First-principles data

GGA-PBE run on wurtzite CdSe (P6_3mc, no. 186), at 2 GPa finished: directional harmonic mean hole mass ⟨1/mh*⟩⁻¹ = 0.198 m_0; vs expt.: CdSe (P63mc) at ambient pressure: hole mass 0.6 m_e (density-of-states)
PBE+D3 run on Ge9Si (I-4m2, no. 119) finished: V/N = 23.5 Å³/atom
PET-MAD-S 1.6+D3(BJ) (machine-learned potential) run on SnGeO4 (Pnc2, no. 30), under biaxial strain of +1.5% in the (001) plane finished: V/N = 10.6 Å³/atom
r²SCAN run on Al5P3Sb2 (R3m, no. 160) finished: CBM effective mass = 0.35 m_0
GGA-PBE run on W2MoO9 (Cmmm, no. 65), uniaxial strain ε = -0.75% along [010] finished: calculated electronic band gap = 0.21 eV
DFT-LDA run on α-Ge3N4, under biaxial strain of +1% in the (0001) plane finished: lattice parameter a = 8.246 Å, lattice parameter c = 5.865 Å, D_calc = 5.268 g/cc, mean nearest-neighbour distance = 1.826 Å, smallest first-neighbour distance of nitrogen = 1.819 Å, distance from nitrogen to the furthest atom in its first coordination sphere = 1.844 Å; vs expt.: unstrained Ge3N4 (P31c): a = 8.202, c = 5.941 Å (powder); unstrained Ge3N4 (α, P31c): density 5.25 g/cm³
GGA-PBEsol run on Ba2NbZrO6 (P4/mmm, no. 123), under biaxial strain of -3% in the (100) plane (remark: doubtful) finished: E_strained − E_unstrained = 33.08 meV per atom
GGA-PBEsol run on HfTiO4 (R-3m) finished: ΔEf = -3.16 eV per atom; vs expt.: HfTiO4 (orthorhombic alpha-PbO2 type, disordered, Pbcn): formation enthalpy -2034 kJ/mol (powder, 298 K, oxide-melt solution calorimetry with tabulated oxide enthalpies)
GGA-PBE run on Sn4TaGe3 (P3m1, no. 156) finished: V/N = 30.4 Å³/atom
SevenNet-l3i5 (machine-learned potential) run on Hf3SnO8 (P-43m, no. 215) finished: V/N = 11.3 Å³/atom
PET-OMAD-S+D3(BJ) (machine-learned potential) run on Ga3AlSb4 (P3m1, no. 156) finished: incompressibility = 54 GPa
GGA-PBEsol run on LuTa3O9 (P21/m) (remark: doubtful) finished: directional harmonic mean hole mass ⟨1/mh*⟩⁻¹ = 1.120 m_0
GGA-PBE run on NaMnO2 (P-1) (remark: doubtful) finished: CBM effective mass = 2.28 m_0
AM05 run on FeZn13 (C2/m), +1.5% biaxial strain in the (001) plane finished: V/N = 13.5 Å³/atom; vs expt.: unstrained FeZn13 (C2/m): volume 14.66 Å³/atom (293 K, diffraction)
PBE+U run on Pb5ZrMn4O15 (Pmm2, no. 25) finished: V/N = 13.2 Å³/atom
GGA-PBE run on Ag3Cu9Sn4 (Pm, no. 6), uniaxial strain ε = +3% along [001] finished: distance from tin to the furthest atom in its first coordination sphere = 3.156 Å, ⟨ε⊥⟩ = -0.992 %